Computed values

Within PW91, Ag$_2$InSbO$_5$ in P4mm is found to have an atomic volume of 15 A^3/atom.
Within GFN1-xTB (tight binding), ordered Sn$_{0.25}$Si$_{0.75}$ in P-4m2 is found to have an atomic volume of 24 A^3/atom.
Within DFT-PBE, RuCu2 in Fm-3m is found to have an atomic volume of 16 A^3/atom.
Within PET-OMAD-S (machine-learned potential), Al2PAs in R3m is found to have an atomic volume of 22 A^3/atom.
Within DFT-PBEsol, ZrTiNb4N6 in C2 (+1.6% biaxial strain in the (001) plane) is found to have an atomic volume of 11 A^3/atom.
Within EAM (force field), CoFe in R-3m (started as CuPt type) is found to have an atomic volume of 11 A^3/atom. In the lab, CoFe (Pm-3m) shows a volume of 11.66 Å³/atom (diffraction).
SnSi11 in R3 was studied in GFN1-xTB (tight binding), where its atomic volume equals 23 A^3/atom.
CoAgSi$_2$ in Pmn2$_1$ was studied in DFT-PBEsol, where its atomic volume equals 14 A^3/atom.
CdMnSe2 in C2/m (+0.5% biaxial strain in the (010) plane) was studied in PET-OMat-S (machine-learned potential), where its atomic volume equals 22 A^3/atom.
Cs$_2$SrV$_4$O$_{12}$ in P4/mmm was studied in DFT-r2SCAN, where its atomic volume equals 19 A^3/atom. Experiment gives it a volume of 18.40 Å³/atom (diffraction).
Within DFT-PBE, MgCd$_2$STe$_2$ in Imm2 (+2% biaxial strain in the (100) plane) is found to have an atomic volume of 32 A^3/atom.
Within MACE-MPA-0 (machine-learned potential), BaSn$_5$ in P6/mmm is found to have an atomic volume of 30 A^3/atom.
wurtzite copper(I) chloride in P6$_3$mc (-3% uniaxial strain along [11-20]) was studied in DFT-PBE, where its atomic volume equals 20 A^3/atom. Measurements on unstrained CuCl (P63mc) find a volume of 21.25 Å³/atom (diffraction).
KBiO$_2$ in R-3m was studied in DFT-r2SCAN, where its atomic volume equals 17 A^3/atom. As measured, KBiO2 (C2/c) has a volume of 18.92 Å³/atom (diffraction).
Within DFT-r2SCAN, rock-salt RbCl in Fm-3m (at 3 GPa) is found to have an atomic volume of 32 A^3/atom. Measurements on RbCl (Fm-3m) at ambient pressure find a volume of 35.63 Å³/atom (diffraction).
Within PET-OMAD-S (machine-learned potential), double perovskite strontium magnesium tungstate in I4/m (-3% biaxial strain in the (001) plane) is found to have an atomic volume of 12 A^3/atom.